{"formula": "MnPd₅Co₆", "sg": "Cmmm, orthorhombic", "xc": "PET-OMat-S (machine-learned potential)", "bulk modulus [GPa]": 110}
{"formula": "YAl₅B₂N₈", "sg": "P3m1, trigonal", "xc": "r2SCAN", "calculated band gap [eV]": 1.98}
{"formula": "Ag7Cu", "sg": "I4/mmm", "xc": "PBEsol", "remark": "doubtful", "density of states within about 0.2 eV of the Fermi level [states/eV per atom]": 0.242}
{"formula": "WV3O8", "sg": "P2/m", "case": "+3.6% shear strain between [010] and [001]", "xc": "PBEsol", "net moment [μB per atom]": 0.34}
{"formula": "C₁₁H₁₇NO₃", "sg": "P1, triclinic", "xc": "rVV10", "lattice constant a [Å]": 5.734, "lattice constant b [Å]": 6.417, "lattice constant c [Å]": 8.335, "density [g/cm³]": 1.321, "mean distance to the nearest neighbour [Å]": 1.164, "shortest distance from O to its first shell of neighbours [Å]": 1.379}
{"formula": "MgZrCu", "sg": "P4/nmm, tetragonal", "xc": "PBEsol", "density of states within about 0.2 eV of the Fermi level [states/eV per atom]": 0.458, "shear modulus (Hill average) [GPa]": 42.28, "Young's modulus (Hill average) [GPa]": 106.1, "elastic constant C11 [GPa]": 116.0, "elastic constant C12 [GPa]": 52.10, "elastic constant C13 [GPa]": 52.27}
{"formula": "MgMo5Te8", "sg": "F-43m", "xc": "r²SCAN+SOC", "volume [Å³ per atom]": 26.8}
{"formula": "Li₂CdSiS₂Se₂", "sg": "Pm, monoclinic", "xc": "r2SCAN", "hole mass (harmonic mean over directions) [m_e]": 0.840, "median energy of the optical transitions [eV]": 6.715, "energy relative to the Fmm2 order [meV/atom]": 1.243}
{"formula": "Cr₃Co₃C", "sg": "Fd3̄m, cubic", "xc": "PBE", "largest spin moment on one atom [μB]": 0.930}
{"formula": "MgCd3Te4", "sg": "Amm2", "xc": "r2SCAN", "energy relative to the I-42m order [meV/atom]": -0.008}
{"formula": "Zr2RhCo", "sg": "R-3m", "xc": "PBEsol", "density of states within about 0.4 eV of the Fermi level [states/eV per atom]": 0.928, "largest spin moment on one atom [μB]": 0.827}
{"formula": "HgPd₂Ag", "sg": "Fm3̄m, cubic", "xc": "r2SCAN", "density [g/cm³]": 12.91, "mean distance to the nearest neighbour [Å]": 2.792, "lattice constant a [Å]": 6.448, "mean distance from the Hg site to its 8 nearest neighbours [Å]": 2.792}
{"formula": "InGa₄P₂As₃", "sg": "Imm2, orthorhombic", "case": "uniaxial strain ∥ [010]: -1%", "xc": "r2SCAN", "volume [Å³ per atom]": 22.6}
{"formula": "Ba2LaBiO6", "sg": "C2/m", "xc": "HSE06", "calculated band gap [eV]": 3.43, "observed": "band gap 1.6 eV (optical absorption)"}
{"formula": "ordered InTe₀.₂₅S₀.₇₅", "sg": "C2/m, monoclinic", "case": "Cm ordered phase, 0% dissimilar pairs", "xc": "B3LYP", "calculated band gap [eV]": 1.78}
{"formula": "zeta-Ta₄C₃", "xc": "rVV10", "density of states within about 0.2 eV of the Fermi level [states/eV per atom]": 0.233}
{"formula": "Ce₂NOCl", "sg": "P3m1, trigonal", "xc": "PBEsol", "energy of formation [eV per atom]": -2.39}
{"formula": "KRb3Li4Te4", "sg": "P-1", "xc": "evGW0@r²SCAN", "calculated band gap [eV]": 3.88}
{"formula": "Mo4ZrSTe9", "sg": "Cm", "xc": "rVV10", "energy of formation [eV per atom]": -0.33}
{"formula": "CuAgHgSnTe4", "sg": "I-4", "case": "+1.5% biaxial strain in the (001) plane", "xc": "PBEsol", "energy relative to the unstrained cell [meV/atom]": 2.796, "mean in-plane stress, positive in tension [GPa]": 1.102}
{"formula": "PICl₆", "sg": "P4̄2₁m, tetragonal", "xc": "r²SCAN+D3(BJ)", "median energy of the optical transitions [eV]": 8.354}
{"formula": "ZrS₃", "sg": "P2₁/m, monoclinic", "case": "sheared by +4.5% between the [001] and [010] axes", "xc": "DD-RSH-CAM", "calculated band gap [eV]": 2.15, "observed": "unstrained ZrS3 (ZrSe3 type, P21/m): optical gap 2.2 eV (optical absorption)"}
{"formula": "Ir₂Rh₄Al₃Sn₃", "sg": "Pmmm, orthorhombic", "xc": "PET-OMat-S (machine-learned potential)", "lowest optical phonon at the zone centre (negative if imaginary) [cm⁻¹]": 57.84}
{"formula": "GdMnRuGe₂", "sg": "I4̄m2, tetragonal", "case": "+2% isotropic strain within the (001) plane", "xc": "r2SCAN", "net moment [μB per atom]": 0.87}
{"formula": "B₄NP₂As", "sg": "P3m1, trigonal", "xc": "HSE06", "volume [Å³ per atom]": 10.7}
{"formula": "UAs₂", "sg": "Pnma, orthorhombic", "xc": "HSE06", "calculated band gap [eV]": 0.00, "observed": "UAs2 (P4/nmm): band gap 0 eV (a metal, no gap)"}
{"formula": "Na₂CaHfTe₄", "sg": "P2/m, monoclinic", "case": "+1% isotropic strain within the (010) plane", "xc": "DD-PBE0", "calculated band gap [eV]": 0.92}
{"formula": "Mn3AlB4", "sg": "Pmmm", "xc": "PBEsol", "energy of formation [eV per atom]": -0.46}
{"formula": "Sr₂Zn₃Al₅", "sg": "P4̄m2, tetragonal", "case": "-1.5% isotropic strain within the (110) plane", "xc": "r2SCAN", "lattice constant a [Å]": 4.333, "lattice constant c [Å]": 10.99, "density [g/cm³]": 4.076, "mean distance to the nearest neighbour [Å]": 2.717, "shortest distance from Al to its first shell of neighbours [Å]": 2.533, "longest distance from Al to its first shell of neighbours [Å]": 2.673}
{"formula": "Cu₂TeSe₆", "sg": "P3̄1m, trigonal", "xc": "PBEsol", "shear modulus (Hill average) [GPa]": 26.27, "Young's modulus (Hill average) [GPa]": 70.99, "elastic constant C11 [GPa]": 115.9, "elastic constant C12 [GPa]": 55.77, "elastic constant C13 [GPa]": 66.38, "elastic constant C33 [GPa]": 107.1}
{"formula": "Sc₄Hf₂TlIn", "sg": "P4/mmm, tetragonal", "case": "+0.75% isotropic strain within the (001) plane", "xc": "r2SCAN", "volume [Å³ per atom]": 23.0}
{"formula": "WMnFeZn", "sg": "F-43m", "xc": "PBEsol", "volume [Å³ per atom]": 12.2}